crystal & space group & system & measured & theory & remark & result \\
\hline
PbGeCTe & P3m1 & - & - & LDA & - & density of states within about 0.2 eV of the Fermi energy 0.231 states/eV per atom; mean carrier speed at the Fermi energy 12.53 10⁵ m/s \\
GeSi2O6 & C222 & at a pressure of 12 GPa & - & PBE & - & volume per atom 13.6 Å^3/atom \\
YSc5N6 & P2/m & - & - & LAK & doubtful & electron effective mass 0.24 mₑ \\
ordered ZrS1.5Se0.5 & P3m1 & - & - & PET-OMAD-S+D3(BJ) (machine-learned potential) & - & elastic stiffness constant C44 20.60 GPa \\
ordered Si0.125Ge0.875 & P-43m & - & - & r2SCAN+rVV10 & - & K_0 79 GPa \\
Na2SiO3 & Cmc21 & -1.2% biaxial strain in the (010) plane & Na2SiO3 (Cmc21): a = 10.43, b = 6.02, c = 4.81 Å (diffraction, on the paper's own axes); unstrained Na2SiO3 (orthorhombic, Cmc21): density = 2.61 g/cm³ (293 K) & PBEsol & - & lattice parameter a 10.42 Å; lattice parameter b 6.158 Å; c 4.761 Å; calculated density 2.653 g/cm^3; average nearest-neighbour interatomic distance 1.843 Å; minimum distance from Si to its nearest neighbors 1.610 Å \\
Eu6Os8Zn15 & Fm-3m & - & - & PBE+U & - & net magnetic moment μ 1.44 μB/atom \\
Mg6ZnO7 & R-3m & -2.25% (10-10) biaxial strain & - & PBEsol & - & lattice parameter a 2.995 Å; c 49.96 Å; calculated density 4.222 g/cm^3; average nearest-neighbour interatomic distance 2.068 Å; minimum distance from Mg to its nearest neighbors 2.058 Å; d_max from Mg to its first coordination shell 2.118 Å \\
Pb6ZnSe7 & R-3m & uniaxial strain ε = +3.6% along [0001] & - & PBE & - & calculated bandgap energy 0.00 eV \\
Cr4Ir7Ge6 & Im-3m & - & - & PBE & - & volume per atom 15.3 Å^3/atom \\
GaB3N2As2 & Cm & with the lattice vectors of GaB3N2P2 & - & PBE+D3(BJ) & - & density of states within about 0.2 eV of the Fermi energy 0.121 states/eV per atom \\
1T-HfS2 & P-3m1 & +2% uniaxial strain along [1-100], other dimensions held & unstrained HfS2 (CdI2 type, P-3m1): static permittivity = 20.5 (in the basal plane, 298 K, from oscillator fit to reflectance, infrared reflectance) & PBE+D3(BJ) & - & static dielectric constant 30.7 \\
B2 AlNi & Pm-3m & +3% biaxial strain in the (111) plane & - & PET-MAD-S 1.6 (machine-learned potential) & without LO-TO splitting & top zone-centre optical mode 310 1/cm \\
kesterite Ag2ZnSiSe4 & - & - & - & r²SCAN & - & calculated density 5.378 g/cm^3; average nearest-neighbour interatomic distance 2.404 Å; lattice parameter a 5.979 Å; c 10.80 Å; avg. NN distance at the Ag site (4 neighbors) 2.661 Å \\
GaP & R-3m & - & GaP (F-43m): electron mass = 0.25 m_e (n-type, cyclotron mass, B along [100], pulsed-field cyclotron resonance) & PBE & - & electron effective mass 0.26 mₑ \\
MgB2H8 & P-3m1 & - & - & GW (G0W0 from PBE) & - & calculated bandgap energy 7.72 eV \\
HfSTe & - & free-standing 2D crystal, with the lattice vectors of ReSTe & - & PBE & - & density of states within about 0.2 eV of the Fermi energy 1.232 states/eV per atom \\
Nb2CuAl & Pmmm & ε_biax = +1% in the (001) plane, all other strains zero & - & BLYP & - & density of states within about 0.2 eV of the Fermi energy 0.718 states/eV per atom \\
Mn3AuZn2 & Cmmm & uniaxial strain ε = +0.8% along [001] & - & PBEsol & - & volume per atom 13.8 Å^3/atom \\
ordered Sn0.5Ge0.25Si0.25O2 & Cmmm & -1.5% (010) biaxial strain & - & rigid-ion Morse (force field) & - & strain energy 10.24 meV atom⁻¹; ⟨σ_∥⟩ (tension positive) -10.90 GPa \\
C15 MgZn2 & Fd-3m & - & - & SevenNet-0 (machine-learned potential) & without LO-TO splitting & top zone-centre optical mode 258 1/cm \\
Al3NPAs & P3m1 & - & - & PBE & - & ΔH_f -0.52 eV per atom \\
GeSSe & P3m1 & - & - & PBE+D3(BJ) & without LO-TO splitting & top zone-centre optical mode 350 1/cm \\
LuLaTe6 & - & sheet & - & LDA & doubtful & work function φ 5.08 eV \\
Pb3C2Ge & I-4m2 & - & - & PET-MAD-S 1.6 (machine-learned potential) & - & volume per atom 22.9 Å^3/atom \\
zinc-blende SiC & - & -1.5% (111) biaxial strain & unstrained SiC (3C, F-43m): band gap = 2.39 eV (298 K) & PBEsol & - & calculated bandgap energy 1.16 eV \\
ordered Al0.5In0.5 & P4/mmm & uniaxial strain ε = +1.5% along [001] & - & PBE & - & lattice parameter a 3.197 Å; c 4.359 Å; calculated density 5.285 g/cm^3; average nearest-neighbour interatomic distance 3.140 Å; minimum distance from Al to its nearest neighbors 3.140 Å; d_max from Al to its first coordination shell 3.197 Å \\
Zr2Si3C3Sn2 & P3m1 & - & - & r2SCAN+rVV10 & - & density of states within about 0.2 eV of the Fermi energy 0.498 states/eV per atom \\
Ru2GeSi & Pmn21 & - & - & PET-OMat-S (machine-learned potential) & - & G_Hill 91.13 GPa; Young's modulus (Voigt–Reuss–Hill average) 236.6 GPa \\
Eu3In2O5F2 & I4/mmm & with the lattice vectors of Ba3In2O5F2 & - & LDA+U & - & net magnetic moment μ 1.74 μB/atom \\
ordered VSe1.5Te0.5 & - & free-standing 2D crystal, isotropic in-plane strain of -2.4% & - & r²SCAN & doubtful & electron affinity (EA) 4.74 eV \\
CrSBr & Pmmn & (010)-layered antiferromagnetic order & - & LDA+U & doubtful: it includes the strain energy of another functional's geometry & energy relative to the FM-initialized state 53.36 meV per Cr atom \\